RhBC3N3(CN) in Amm2 by r²SCAN → mass density 3.01 g/cm³, energy relative to the most stable decomposition products 485 meV atom⁻¹, cohesive energy 5.92 eV atom⁻¹
rock-salt YS in Fm-3m by r²SCAN → bulk modulus 100 GPa [experiment: bulk modulus 96.95 GPa (single crystal, from ultrasonic single-crystal elastic constants)]